DFT results

crystal & symmetry & system & method & remark & result & measured \\
\hline
YFeIrSi$_{2}$ (100) surface & I$\bar{4}$m2 & 6.0 Å thick film & r2SCAN & - & density of states within about 0.2 eV of the Fermi level 0.540 states/eV per atom; largest spin moment on one atom 2.582 μB & - \\
PbCu$_{2}$O$_{2}$ & I4$_{1}$/amd & - & PBEsol & - & volume 15 Å³/atom & PbCu2O2 (C2/c): volume = 15.08 Å³/atom (diffraction) \\
La$_{2}$Sc & Immm & - & r2SCAN & - & volume 33 Å³/atom & - \\
Ca$_{3}$Ni$_{2}$Zn$_{2}$Sb$_{4}$ & P$\bar{3}$m1 & Cu$_\text{Zn}$ center, substituted fraction x = 1/6 & HSE06 & - & density of states within about 0.4 eV of the Fermi level 0.409 states/eV per atom & - \\
PtNi2Si3 & R3m & - & rev-vdW-DF2 & - & density of states within about 0.4 eV of the Fermi level 0.412 states/eV per atom & - \\
wurtzite InP & P63mc & Ge substituting for P, 1 in 18 & HSE06 & doubtful: it includes the strain energy of another functional's geometry & substitution energy 2.0 eV & - \\
Si & Ia$\bar{3}$ & As$_\text{Si}$ center, substituted fraction x = 1/64 & r2SCAN & - & lattice constant a 6.651 Å; mean distance from the doped site to its 4 nearest neighbours 2.448 Å; change in volume per atom 0.162 % & - \\
Y$_{4}$SnSbSeS & P2/m & - & r2SCAN & - & transverse speed of sound in a polycrystal 2.783 km/s; elastic Debye temperature 308.5 K & - \\
Co$_{4}$GaSe$_{8}$ (001) surface & F$\bar{4}$3m & 15.0 Å thick film & HSEsol & - & density of states within about 0.2 eV of the Fermi level 0.280 states/eV per atom & - \\
ordered Hf$_{0.5}$Zr$_{0.5}$Si & Amm2 & As$_\text{Si}$ center (next to 4 Hf, 2 Si and 3 Zr), substituted fraction x = 1/12 & r2SCAN & - & substitution energy 0.5 eV & - \\
TaNbMoCr & F$\bar{4}$3m & - & r2SCAN & - & lattice constant a 6.312 Å & - \\
Mg4VO5 & I4/m & - & PBEsol & not the ground state & net moment 0.3 μB/atom & - \\
Al$_{5}$NAs$_{3}$Sb & Cm & - & r2SCAN & - & energy of formation -0.5 eV/atom & - \\
SrAgCu$_{2}$ & R3m & - & PET-MAD-S 1.6 (machine-learned potential) & - & bulk modulus 52 GPa & - \\
Mg$_{4}$In$_{2}$AsPN$_{8}$ & Pm & - & PET-OMat-S (machine-learned potential) & - & volume 13 Å³/atom & - \\
RuRhPt$_{2}$Al$_{4}$ (110) surface & P4mm & 10.9 Å thick film & PET-MAD-S 1.6 (machine-learned potential) & - & surface energy 1.6 J/m2 & - \\
ordered Sn$_{0.0625}$Si$_{0.4375}$Ge$_{0.5}$ & Pmm2 & V$_\text{Si}^{0}$ center (site 3 of 5), vs. pure elements, 32 atoms/cell & PBEsol & - & defect formation energy 2.2 eV & - \\
Cs2LiAlCl6 & P-3m1 & Sn substituting for Al, 16.7% Sn & r2SCAN & - & net spin moment of the cell 1 μB; largest spin moment on one atom 0.306 μB & - \\
In2TiF6 & C2/m & (010) surface, 15.0 Å film & PBEsol & - & electron affinity 4.6 eV & - \\
SnS & P212121 & (001) surface, 13.9 Å film & WC & doubtful: it includes the strain energy of another functional's geometry & surface energy 0.3 J/m2 & - \\
Mg$_{3}$YPd$_{4}$ & P4/mmm & Lu$_\text{Y}$ center, substituted fraction x = 1/4 & MACE-MPA-0 (machine-learned potential) & - & substitution energy -0.3 eV & - \\
NbCrP & P$\bar{6}$2m & - & MACE-MPA-0 (machine-learned potential) & - & bulk modulus 267 GPa & - \\
SnPt$_{2}$S$_{2}$Se$_{4}$ & C2/m & Sn$_\text{Pt}^{0}$ center, vs. pure elements, 27 atoms/cell & vdW-DF-cx & doubtful: it includes the strain energy of another functional's geometry & defect formation energy -0.2 eV & - \\
FeCo$_{5}$Pd$_{2}$ & P3m1 & - & HSE06 & doubtful: the cells may be in different spin or electronic states, so their differences needn't come from the stated change & density of states within about 0.2 eV of the Fermi level 0.299 states/eV per atom; spin polarisation near the Fermi level -26.68 %; largest spin moment on one atom 3.161 μB & - \\